DFT results

TbGeSe3 (P21/c), (001) surface | r2SCAN+D4 | surface energy 0.44 J/m2
Pt4HgSn7H (R3m), no spin | r²SCAN | energy of formation -0.32 eV/atom
Be2InPN4 (I-42m, tetragonal), (0 0 1) surface plane | r2SCAN+rVV10 | surface energy 2.38 J/m2
Ag2SiTeO6 (R3, rhombohedral), (2-1-16) surface plane | r2SCAN+rVV10 | surface energy 0.94 J/m2
CsAgUSe3 (Cmcm) | r2SCAN+rVV10 (remark: the magnetic order is undecided) | net moment 0.33 μB/atom
silver nickelate (Cm, monoclinic) | r²SCAN (remark: the magnetic order is undecided) | net moment 0.00 μB/atom
scandium selenide (Sc3Se4) (Cmmm, orthorhombic), (1 1 1) surface plane | r²SCAN | work function 4.02 eV
zinc indium tin nitride (Zn5In2Sn5N12) (Cm, monoclinic), (1 3 0) surface plane | r2SCAN+rVV10 | surface energy 1.51 J/m2
Ba3Ti3O6(BO3)2 (P-62m) | r2SCANh | theoretical least direct gap 3.91 eV | density 5.03 g/cm³ | energy above competing phases 13 meV/atom
lutetium cadmium zinc arsenide (LuCdZn2As3) (P-3m1, trigonal), (0001) surface plane | r²SCAN | work function 4.75 eV
FeCoSi2 (Fm-3m) | r²SCAN | net moment 0.30 μB/atom
MgMnHfO4 (P4122), (110) surface | r2SCAN+U (remark: may be polar) | surface energy 1.70 J/m2
Mo4AgB4Sb (I-42m, tetragonal) | GGA-PBEsol | energy of formation -0.38 eV/atom
barium tin telluride (Ba2SnTe3) (P2_1/c, monoclinic) | HSE | energy of formation -1.43 eV/atom
MnV2O4 (Fd-3m) | SCAN (remark: the magnetic order is undecided) | largest atomic moment 3.88 μB | magnetisation 0.46 T; vs lab value: ordered moment = 4.2 μB (for Mn, roughly, at 5 K, by neutron diffraction, on a powder), saturation moment per atom = 0.293 μB (spinel, 4 K)
lanthanum platinum selenide (La4PtSe3) (Cmmm, orthorhombic), neutral Se vacancy, in the selenium-rich limit | r2SCAN+rVV10 | defect formation energy 5.18 eV
W2SiS6 (P2, monoclinic), (1 0 -2) surface plane | r2SCAN+rVV10 (remark: may be polar) | surface energy 0.71 J/m2
Cs3BS3 (P2_1/c, monoclinic) | r²SCAN | bulk modulus 14 GPa
magnesium platinum titanium oxide (Mg2PtTi2O8) (C2/m, monoclinic), (1 0 0) surface plane | r²SCAN | surface energy 0.88 J/m2
NaSn6Ge24MoTe32 (P1, triclinic) | HSE | theoretical band gap 0.35 eV
cesium barium oxide (CsBa12O12) (Fmmm, orthorhombic) | r2SCAN+rVV10 | shear modulus 14 GPa | Young's modulus 36 GPa
Be3Ta2N4 (P63/mmc) | HSE | theoretical least direct gap 1.93 eV | theoretical band gap with spin-orbit coupling 1.61 eV
MgAl2SnN4 (I-4) | r²SCAN | bulk modulus 172 GPa
HfCoPt6 intermetallic (Fm-3m, cubic) | r²SCAN (remark: the magnetic order is undecided) | net moment 0.00 μB/atom